Crystal; Symmetry; Case; Theory; Remark; Volume per atom [Å³ per atom]; experimental value
C1 Ca1 F1 K1 O3; No. 187; biaxially strained by -2.4% in the (0001) plane; PET-OMat-S (machine-learned potential); -; 14.3; unstrained C1 Ca1 F1 K1 O3 (P-6m2): volume 14.34 Å³/atom (295 K, diffraction)
MoWS4; P-6m2; -2% biaxial strain in the (0001) plane; GFN1-xTB (tight binding); doubtful: it relaxed to a cell whose proportions differ from the given one's by over 8%; 16.7; -
Hf1 Mo2 P6 Sr1; No. 28; biaxially strained by +1% in the (001) plane; DFT-PBEsol; -; 17.5; -
Mo4 Ti1; No. 166; pressure: 6 GPa; DFT-PBEsol; -; 15.3; -